DFT results

At the r²SCAN level, YZr3N4 [Pm-3m] shows a superconducting gap variation across the Fermi surface (r2SCAN, SOC-corrected where applicable) of 52 %, a clean-limit λ_L (r2SCAN, SOC-corrected where applicable) of 35 nm, a r2SCAN superconducting coherence length in the clean limit, including any spin-orbit correction of 89 nm, a λ × mean-squared phonon energy from r2SCAN (SOC correction included, if any) of 1026 meV² and a logarithmic moment ω_log of the Eliashberg spectral function at the r2SCAN level, after any spin-orbit correction of 30.3 meV.
According to r2SCAN+rVV10, Sn4As3 [R-3m, #166] has a cell volume per atom of 25.0 Å³/atom. When Sn4As3 (R-3m) is measured, the volume is 24.76 Å³/atom (diffraction).
At the r2SCAN+rVV10 level, AgLi3Ge [Cmcm, #63] shows an incompressibility of 47 GPa.
At the r2SCAN+rVV10 level, AlGe2Bi [I-42d] shows a theoretical density of 5.74 g/cc, an energy above the convex hull of competing phases of 131 meV per atom, a cohesive energy per atom of 3.47 eV per atom and a DOS at the Fermi level of 0.03 per eV per atom.
At the r2SCAN, with independent particles level, TaTiSe [P4/nmm, #129] shows a film k at 365 nm of 2.21 and a film n at 365 nm of 2.79.
At the HSE level, gadolinium tantalate [P2/c, #13] shows a cell volume per atom of 12.7 Å³/atom. Experiment gives it a volume of 12.61 Å³/atom (diffraction).
At the r2SCAN+rVV10 level, NaGe2N3 [Cmc21, #36] shows a formation energy from the elements of -0.40 eV per atom.
According to r2SCANh, Mg30CdZnO32 [P4/mmm] (remark: without LO-TO splitting) has a top zone-centre optical mode of 663 cm^-1.